Calculated properties

Formula; Symmetry; Case; measured; Theory; Remark; Result
Zr4AuAg; No. 123; -; -; HSE06 hybrid DFT; -; E_f -0.28 eV atom⁻¹
MgO2; No. 205; (001) in-plane biaxial strain of -1.5%; -; GAM; -; lowest optical-branch frequency at the BZ center (negative for an imaginary mode) 223.8 cm⁻¹
Ca2Al2Se5; No. 46; -; -; r2SCAN+D4; -; mean atomic volume 24.2 Å^3/atom
Rh3Si; No. 140; -; -; DFT (PBEsol); -; "C33 435.7 GPa; C44 91.11 GPa; Hill-averaged Poisson ratio 0.331; longitudinal acoustic velocity (polycrystalline average) 6.164 km s⁻¹; shear sound speed (polycrystalline) 3.099 km s⁻¹; θD^el 438.3 K"
MgLaCu2Zn2; No. 164; -; -; SevenNet-0 (machine-learned potential); -; E_f -0.23 eV atom⁻¹
K2CdSnBi2; No. 156; keeping the K2PbSnBi2 lattice; -; PET-MAD-S 1.6 (machine-learned potential); -; lowest optical-branch frequency at the BZ center (negative for an imaginary mode) 22.07 cm⁻¹
NbRh2Pt; P4/mmm; -; -; DFT (PBEsol); -; "C13 208.5 GPa; C33 438.8 GPa; C44 184.8 GPa; ħω_p (directional average) 4.857 eV; free-carrier plasma energy in the ab plane 4.966 eV; c-axis Drude plasma frequency 4.632 eV"
VTa2W3; No. 123; -; -; AM05; doubtful: it includes the strain energy of another functional's geometry; E_f -0.06 eV atom⁻¹
In4BSb5; No. 44; -; -; r2SCAN meta-GGA; without LO-TO splitting; highest optical phonon frequency at Γ 524 cm⁻¹
ordered Sr0.5Ca0.5Cu; No. 225; -; -; r2SCAN+SOC; -; mean atomic volume 24.3 Å^3/atom
L12 TiCo3; Pm-3m; -2.4% biaxial strain in the (111) plane; unstrained TiCo3 (Pm-3m): volume = 11.38 Å³/atom (diffraction); DFT (PBEsol); -; mean atomic volume 10.7 Å^3/atom
ZrPb2S5Se; No. 156; -; -; HSE06+D3(BJ); -; mean atomic volume 22.9 Å^3/atom